Calculated properties

Q: What does r2SCAN give for ordered NiWSi₁.₅Ge₀.₅ (P4mm) ([100], [001] shear strain component = +3%)?
A: The average nearest-neighbor distance is 2.508 Å, the shortest Si–X distance (X in the first shell) is 2.442 Å and the distance from silicon to the furthest atom in its first coordination sphere is 3.042 Å.

When unstrained MnCo2Ge (Fm-3m) is measured, the ordered moment is 3.25 μB (for Mn, XMCD).
Task: estimate the HSE06 result for full-Heusler MnCo₂Ge ((111)-plane biaxial strain: -2%).
Answer: mean density of states in a window of roughly ±0.2 eV centred on E_F 0.344 states/eV per atom, spin polarisation in the vicinity of the Fermi level -2.84 %, maximum spin magnetic moment on a single atom 3.576 Bohr magnetons, strain energy per atom 10.96 meV per atom and average in-plane stress (tensile positive) -7.963 GPa

Q: What does r2SCAN give for ordered Mg₀.₂₅Cd₀.₇₅Te (P-4m2) (cell parameters taken from MgZn₃Te₄)?
A: The directional harmonic mean hole mass ⟨1/m_h*⟩⁻¹ is 0.293 m_e.

Task: estimate the MS2 result for CaFeRhP2 (C2).
Answer: mean density of states in a window of roughly ±0.4 eV centred on E_F 0.335 states/eV per atom

Task: estimate the OFR2 result for Co₈Ge (I4/mmm).
Answer: mean density of states in a window of roughly ±0.2 eV centred on E_F 0.996 states/eV per atom, spin polarisation in the vicinity of the Fermi level -57.30 % and maximum spin magnetic moment on a single atom 1.515 Bohr magnetons

Q: What does HSE06 give for Cu2CdHfSe4 (I-42m) (-0.5% uniaxial strain along [001])?
A: The calculated minimum direct energy gap is 2.121 eV, the strain energy per atom is 0.088 meV per atom and the uniaxial stress (tension positive) is -0.165 GPa.

Q: What does BEEF-vdW give for Ba₂Ni₃O₈ (C2/m) (remark: doubtful: it includes the strain energy of another functional's geometry)?
A: The formation energy per atom is -1.36 eV/atom.

Task: estimate the HISS+SOC result for Ag₂NiAu (P4/mmm).
Answer: volume 15.6 Å^3/atom

Task: estimate the PET-MAD-S 1.6 (machine-learned potential) result for Sn4SeS3 (Pm) (-2.4% biaxial strain in the (010) plane).
Answer: volume 25.0 Å^3/atom

Q: What does MACE-MPA-0 (machine-learned potential) give for NiPt6In (P4/mmm) (+2% biaxial strain in the (100) plane)?
A: The strain energy per atom is 6.791 meV per atom and the average in-plane stress (tensile positive) is 3.301 GPa.

Task: estimate the PBEsol result for NpTe2 (P4/nmm).
Answer: formation energy per atom -0.47 eV/atom

In the lab, CF4 (C2/c) shows a volume of 13.32 Å³/atom (diffraction).
Q: What does HSE06+D3 give for CF₄ (carbon tetrafluoride) (Fdd2)?
A: The volume is 14.0 Å^3/atom.

Q: What does PBEsol give for Au₇Co (Fm-3m) (remark: not the ground state)?
A: The volume is 16.4 Å^3/atom.

Q: What does HSE06 give for Ag2O3 (Fdd2) (+1.12% shear strain between [010] and [001])?
A: The calculated minimum direct energy gap is 2.061 eV, the strain energy per atom is 0.277 meV per atom and the τ_shear is 0.629 GPa.

Task: estimate the PBEsol result for Si6H12N3OP (R3m).
Answer: calculated minimum direct energy gap 2.588 eV

Task: estimate the PBEsol result for BaTeBr (Immm).
Answer: volume 38.0 Å^3/atom

Task: estimate the PET-OMat-S (machine-learned potential) result for NbWCo₆ (P-3m1) (remark: without LO-TO splitting).
Answer: highest phonon wavenumber at q = 0 (without LO–TO splitting) 298 cm-1

Task: estimate the LDA result for CoAgCuAl₅ (P3m1).
Answer: mean density of states in a window of roughly ±0.2 eV centred on E_F 0.321 states/eV per atom

Task: estimate the PBEsol result for BaCa3Se4 (Cmmm).
Answer: minimum optical phonon frequency ω_min at the Γ point (imaginary modes negative) 67.53 cm-1

Q: What does PBEsol+DMFT give for W₂Co₃PtNi₂ (Pmm2)?
A: The highest long-lived on-site d-electron moment in the paramagnetic (PM) phase is 0.124 Bohr magnetons, the largest equal-time local magnetic moment of any d shell is 1.463 Bohr magnetons and the quasiparticle mass enhancement is 1.215.

Task: estimate the PET-OMAD-S (machine-learned potential) result for cubic double perovskite BYNO (+2.4% (001) biaxial strain, out-of-plane dimension fixed).
Answer: minimum optical phonon frequency ω_min at the Γ point (imaginary modes negative) -79.16 cm-1

Task: estimate the MACE-MPA-0 (machine-learned potential) result for La₆Co₂Pd (P-31m) (P-31m site ordering, fraction of unlike pairs = 33%).
Answer: relative energy vs. the P-31m ordering with 67% heteroatomic pairs 6.864 meV per atom

Task: estimate the PET-OMat-S (machine-learned potential) result for LuWO₄ (C2/c).
Answer: volume 12.1 Å^3/atom

Q: What does SevenNet-0 (machine-learned potential) give for KCaHf₂O₆ (Cmmm)?
A: The bulk elastic modulus is 130 GPa.

Q: What does r2SCAN give for BaMgAgGa (R3m) ([0001] axis strained by +3.6%, remaining dimensions unchanged)?
A: The average nearest-neighbor distance is 2.923 Å, the shortest Ag–X distance (X in the first shell) is 2.755 Å and the distance from silver to the furthest atom in its first coordination sphere is 2.880 Å.

Task: estimate the r2SCAN result for NaBrF (I4/mmm) (on the lattice of NaClF).
Answer: electron effective mass 0.77 m_e

Q: What does PBEsol give for PbCdSe₂ (P4/mmm)?
A: The formation energy per atom is -0.45 eV/atom.

Task: estimate the PET-MAD-S 1.6+D3(BJ) (machine-learned potential) result for C₂H₁₂Ga₂N₂ (P2₁/c).
Answer: formation energy per atom -0.09 eV/atom

Task: estimate the PBEsol result for ZrTi₂Pt₂NiGe₃ (P1) (P1 site ordering, fraction of unlike pairs = 56%).
Answer: formation energy per atom -0.86 eV/atom

Task: estimate the HSE06 result for Ag₃TeSe₃Br (R3m).
Answer: calculated band gap 1.65 eV

Task: estimate the PET-OMat-S (machine-learned potential) result for CrV2WN4 (P-6m2) (+3% uniaxial strain along [0001]).
Answer: volume 9.1 Å^3/atom

Task: estimate the MACE-MPA-0 (machine-learned potential) result for FeCu₃C₆N₆ (P-31m).
Answer: bulk elastic modulus 52 GPa